Simulation summary

## Ge3Hf3N8 (P-6, hexagonal), -3% isotropic strain within the (0001) plane
PET-OMat-S+D3(BJ) (machine-learned potential) results
cell volume per atom: 14.1 Å³/atom

## trigonal Se
LDA results
remark: doubtful: it relaxed to a cell whose proportions differ from the given one's by over 8%
cell volume per atom: 23.6 Å³/atom
experiment: volume 27.26 Å³/atom (diffraction)

## IrRu (Pm-3m, cubic)
LDA results
remark: doubtful
cell volume per atom: 14.0 Å³/atom

## Mo2WZrN4 (P2/m, monoclinic), +2% isotropic strain within the (010) plane
r²SCAN results
cell volume per atom: 10.8 Å³/atom

## InGaPAs (P-4m2), -0.75% biaxial strain in the (001) plane
LDA results
cell volume per atom: 23.3 Å³/atom

## Ru5Si3 (Pbam, orthorhombic), uniaxially strained by -2.4% along [001]
PET-OMat-S (machine-learned potential) results
cell volume per atom: 13.1 Å³/atom

## Fe2CoPtNi4 (Pmm2)
MACE-MPA-0 (machine-learned potential) results
cell volume per atom: 11.9 Å³/atom

## VTi2Li3O6 (C2/m, monoclinic)
PBE+U results
cell volume per atom: 9.4 Å³/atom

## SnIr3Nb3GeSi2 (Pm, monoclinic)
rev-vdW-DF2 results
cell volume per atom: 17.5 Å³/atom

## MoTi3N2 (Imm2, orthorhombic), uniaxially strained by +1.5% along [001]
PET-OMat-S (machine-learned potential) results
cell volume per atom: 12.6 Å³/atom

## cubic perovskite CsHgF3 (Pm-3m)
GGA-PBEsol results
cell volume per atom: 19.2 Å³/atom
experiment: volume 19.09 Å³/atom (diffraction)

## rock-salt GeSe (Fm-3m), at 4 GPa
r²SCAN results
cell volume per atom: 21.0 Å³/atom
experiment: GeSe (Pnma) at ambient pressure: volume 22.91 Å³/atom (diffraction)

## BiCu4As3S4 (Pm, monoclinic)
GGA-PBEsol results
cell volume per atom: 20.0 Å³/atom

## ZnCdO2 (Cm, monoclinic)
MACE-MPA-0 (machine-learned potential) results
cell volume per atom: 14.6 Å³/atom

## α-PbO2-type TiO2, -3% isotropic strain within the (010) plane
Buckingham (force field) results
cell volume per atom: 9.7 Å³/atom
experiment: unstrained TiO2 (P42/mnm): volume 10.41 Å³/atom (diffraction)

## NiAs2 (C2/c, monoclinic), uniaxially strained by +3% along [001]
PET-OMAD-S (machine-learned potential) results
cell volume per atom: 17.2 Å³/atom
experiment: unstrained NiAs2 (Pnnm): volume 16.29 Å³/atom (diffraction)

## KCl, at 3 GPa
LDA results
cell volume per atom: 25.3 Å³/atom
experiment: KCl (Fm-3m) at ambient pressure: volume 31.15 Å³/atom (diffraction)

## Cd2CaSb2 (P-3m1, trigonal)
GGA-PBEsol results
cell volume per atom: 27.9 Å³/atom
experiment: volume 28.44 Å³/atom (diffraction)

## Al3GaInP5 (Imm2, orthorhombic), +1.2% isotropic strain within the (010) plane
GGA-PBEsol results
cell volume per atom: 21.7 Å³/atom

## Ta2ScYO8 (P2, monoclinic), -0.75% isotropic strain within the (010) plane
PET-OMat-S (machine-learned potential) results
cell volume per atom: 12.4 Å³/atom

## Mg4TiN4 (P-43m)
GGA-PBE results
cell volume per atom: 12.9 Å³/atom

## Zr2MoN3 (P-3m1, trigonal)
optB88-vdW results
cell volume per atom: 11.6 Å³/atom

## rock-salt YSb
GGA-PBEsol results
cell volume per atom: 28.6 Å³/atom
experiment: volume 29.28 Å³/atom (diffraction)

## double perovskite BiCuCs2Cl6 (Fm-3m, cubic), at 4 GPa
SevenNet-l3i5 (machine-learned potential) results
cell volume per atom: 26.9 Å³/atom